MgZnCdGe3As6 in No. 1 by r2SCAN meta-GGA -> volume per atom 24.2 A^3/atom
ordered Cd0.5Mg0.5S in No. 123 by r2SCAN meta-GGA -> volume per atom 19.1 A^3/atom
ordered MgZnSn0.5Ge0.5O4 in No. 12 by HSE12 -> volume per atom 10.8 A^3/atom
SnSi2 in Imma, -0.75% biaxial strain in the (001) plane by MACE-MPA-0 (machine-learned potential) -> volume per atom 24.5 A^3/atom
RbAuS2 in Pmmm by TPSS -> volume per atom 29.5 A^3/atom
HgAlTeI in P3m1 by HSE06 hybrid DFT -> volume per atom 39.9 A^3/atom
ordered Cd0.2Zn0.8Se0.6Te0.4 in No. 44 by PET-OMat-S (machine-learned potential) -> volume per atom 27.1 A^3/atom
AgAlSe2 in No. 166 by SCAN+rVV10 -> volume per atom 22.7 A^3/atom; vs measured: AgAlSe2 (I-42d): volume 23.83 Å³/atom (diffraction)
Ga2Se2Te in No. 166, biaxially strained by +1% in the (0001) plane by rVV10 -> volume per atom 25.0 A^3/atom; vs measured: unstrained Ga2Se2Te (I41md): volume 28.26 Å³/atom (diffraction)
RuCuZn2 in No. 123 by MACE-MPA-0 (machine-learned potential) -> volume per atom 13.4 A^3/atom
TaW2Mo in No. 44 by MACE-MPA-0 (machine-learned potential) -> volume per atom 16.4 A^3/atom
BaLi2AlS4 in No. 23 by r2SCAN+SOC -> volume per atom 22.5 A^3/atom